Computed values

We ran revPBE+D3 on Ba6Ge25 in P4132 and found that its volume is 24.6 Å³ per atom.

We ran r2SCAN0 on AlB2-type uranium diboride and found that its net moment is 0.53 μB per atom.

We ran HSEsol on EuTiO3 in Pm-3m and found that its bulk modulus is 209 GPa. In experiments on it, the bulk modulus is 180.9 GPa (cubic perovskite, powder, 300 K, high-pressure x-ray diffraction).

When rock-salt silver chloride in Fm-3m is calculated with PBE+D3 (remark: of the electrons alone, at long wavelengths), the refractive index is 2.27 and the birefringence is 0.000. As measured, it has a refractive index of 2.071 (cubic, 293 K).

When cubic vanadium nitride is calculated with optB88-vdW, the lattice constant a is 4.116 Å. As measured, it has a = 4.14 Å (cF8).

We ran vdW-DF2 on lithium azide in C2/m and found that its volume is 11.3 Å³ per atom.

When c-boron arsenide is calculated with SCAN, the TO phonon at Γ is 702 cm⁻¹. Experimentally, it has a zone-centre TO phonon of 695 cm⁻¹ (zinc blende, Raman scattering).

When Na2Zn3(SeO3)4 in C2/c is calculated with PBE+D3, the lattice constant a is 12.165 Å, the lattice constant b is 6.696 Å, the lattice constant c is 14.753 Å and the cell angle β is 90.58 degrees.

We ran BLYP on PtCu3 in Pm-3m and found that its lattice constant a is 3.803 Å. In the lab, it shows a = 3.682 Å (ordered Cu3Au type).

When chalcopyrite AgAlS2 in I-42d is calculated with r2SCAN+D3, the volume is 20.9 Å³ per atom. In experiments on it, the volume is 20.80 Å³/atom (diffraction).

When rhombohedral antimony telluride in R-3m is calculated with DFT (r2SCAN), the elastic constant C33 is 12.8 GPa, the elastic constant C44 is 7.0 GPa and the elastic constant C66 is 24.4 GPa.

When the Ho-Pt compound HoPt3 in Pm-3m is calculated with revPBE, the lattice constant a is 4.130 Å. In experiments on it, a = 4.058 Å (diffraction).

We ran MS2 on Ni3P in I-4 and found that its net moment is 0.00 μB per atom.

When 3C-silicon carbide is calculated with DFT-LDA, the TO phonon at Γ is 798 cm⁻¹. In experiments on it, the zone-centre TO phonon is 796 cm⁻¹ (cubic).

We ran rVV10 on cubic Laves phase ZrZn2 and found that its lattice constant a is 7.430 Å. Experimentally, ZrZn2 (Fd-3m) has a = 7.396 Å (C15 Cu2Mg type).

We ran vdW-DF3-opt2 on tetragonal zircon bismuth vanadate and found that its calculated least direct gap is 2.59 eV.